Calculated properties

With PBE+D3, we obtain for KNaH2O2 (space group Pm) (on the lattice of RbNaH2O2) a calculated VBM–CBM gap of 2.60 eV.
With HSE06@PBE, we obtain for Cd3Se2Te (space group Cmc21) (-1% biaxial strain in the (010) plane) a calculated VBM–CBM gap of 1.01 eV.
Experiment gives unstrained GaAs (phase not stated) a band gap of 1.43 eV (E0 gap). With GW (G0W0 from PBE), we obtain for wurtzite GaAs (space group P63mc) (-0.75% biaxial strain in the (0001) plane) a calculated VBM–CBM gap of 1.23 eV.
With mBJ, we obtain for ordered ZnS$_{0.75}$Se$_{0.25}$ (space group Pm) (+1.5% uniaxial strain along [001], other dimensions held) a calculated VBM–CBM gap of 3.27 eV.
With GW (G0W0 from PBE), we obtain for Ge3Si (space group C2/m) (+0.8% biaxial strain in the (100) plane) a calculated VBM–CBM gap of 0.72 eV.
Calculations on BeSnO$_2$ (space group I-42d) with DFT (PBE) yield a calculated VBM–CBM gap of 0.60 eV.
With DFT (PBE), we obtain for CrTiN$_2$ (space group P4/mmm) a calculated VBM–CBM gap of 0.00 eV.
Calculations on TiAl$_3$C$_3$ (space group P6$_3$/mmc) (-2% biaxial strain in the (0001) plane) with DFT (PBE) yield a calculated VBM–CBM gap of 0.00 eV.
Calculations on GeTaCSn (space group P3m1) with DFT (PBEsol) yield a calculated VBM–CBM gap of 0.00 eV.
With DFT (PBE), we obtain for La$_5$Sb$_3$ (space group P6$_3$/mcm) (on the lattice of La5Pb3) a calculated VBM–CBM gap of 0.00 eV.
With DFT (PBEsol), we obtain for an atomically thin sheet of Bi$_2$Te$_3$ a calculated VBM–CBM gap of 0.96 eV.
Calculations on MnP-type CrP (space group Pnma) (-4.5% biaxial strain in the (100) plane) with AM05 yield a calculated VBM–CBM gap of 0.00 eV.
With DFT (PBEsol), we obtain for BaSrMo2O6 (space group P4/mmm) (-2.4% biaxial strain in the (001) plane) a calculated VBM–CBM gap of 0.00 eV.
With rev-vdW-DF2, we obtain for AlB$_3$N$_4$ (space group Pmm2) (at 2 GPa) a calculated VBM–CBM gap of 2.94 eV.
Measurements on MnBr2 (P-3m1) find a band gap of 5.1 eV (film, 2 layers, 1.7 K, scanning tunnelling spectroscopy). With rev-vdW-DF2, we obtain for MnBr$_2$ (space group C2/m) (at 0.5 GPa) a calculated VBM–CBM gap of 1.45 eV.
Experimentally, Zr0.5Ti0.5O2 (alloy, Pbcn) has a band gap of 3.65 eV (diffuse reflectance at room temperature). With DFT (PBEsol), we obtain for ordered Zr$_{0.5}$Ti$_{0.5}$O$_2$ (space group P4/mmm) a calculated VBM–CBM gap of 1.37 eV.
With r2SCAN meta-GGA, we obtain for ordered Sr$_{0.5}$Ca$_{0.5}$RuO$_3$ (space group Imm2) (+1.5% uniaxial strain along [100], other dimensions held) a calculated VBM–CBM gap of 0.00 eV.
With HSE06@PBE, we obtain for a sheet of ZrSSe a calculated VBM–CBM gap of 1.65 eV.
Experimentally, Ga0.5In0.5P (alloy, F-43m) has a band gap of 1.85 eV (direct). With HSE06@PBE, we obtain for InGaP2 (space group P3m1) a calculated VBM–CBM gap of 1.18 eV.
With r2SCAN meta-GGA, we obtain for CdHg5Te6 (space group P1) a calculated VBM–CBM gap of 0.83 eV.
Calculations on ordered TiSi$_{0.75}$Ge$_{0.25}$ (space group P2/m) (at 15 GPa) with LAK yield a calculated VBM–CBM gap of 0.00 eV.
Calculations on ordered Ge$_{0.25}$Si$_{0.75}$ (space group R3m) with r2SCAN meta-GGA yield a calculated VBM–CBM gap of 0.72 eV.
Calculations on ordered Sn$_{0.25}$Ge$_{0.75}$S$_{0.5}$Se$_{0.5}$ (space group Imm2) (at 0.5 GPa) with DFT (PBE) yield a calculated VBM–CBM gap of 0.36 eV.
With HSE06@PBE, we obtain for W2SSe3 (space group Pmn21) (+3.6% shear strain between [100] and [010]) (remark: doubtful: the k-points may have missed a band edge, or a crossing of bands) a calculated VBM–CBM gap of 1.42 eV.
With GW (G0W0 from PBEsol), we obtain for SnGeSeTe (space group Pm) (+5.4% shear strain between [100] and [010]) a calculated VBM–CBM gap of 0.61 eV.
Calculations on MgSn$_5$As$_4$ (space group P-42m) with HSE06 hybrid DFT yield a calculated VBM–CBM gap of 0.00 eV.
Calculations on an atomically thin sheet of ordered Sb$_2$Se$_{1.5}$Te$_{1.5}$ with WC yield a calculated VBM–CBM gap of 0.52 eV.
Calculations on ordered LiTa$_{0.5}$Nb$_{0.5}$O$_3$ (space group R-3) (+3% uniaxial strain along [0001]) with HSE06@PBE yield a calculated VBM–CBM gap of 4.63 eV.
With DFT (PBEsol), we obtain for ScCu3In2O6 (space group C2/m) (+1% uniaxial strain along [010]) a calculated VBM–CBM gap of 0.90 eV.
Measurements on Pb0.5Sr0.5TiO3 (alloy) find an optical gap of 3.55 eV (film). With DFT (PBE), we obtain for SrPbTi$_2$O$_6$ (space group Imm2) (+1.5% uniaxial strain along [001]) a calculated VBM–CBM gap of 2.45 eV.
With RPBE, we obtain for rhombohedral KNbO$_3$ (space group R3m) (+2% uniaxial strain along [11-20]) a calculated VBM–CBM gap of 2.12 eV.
With PW91, we obtain for CdZn7S8 (space group P3m1) (+3.6% shear strain between [0001] and [1-100]) a calculated VBM–CBM gap of 1.50 eV.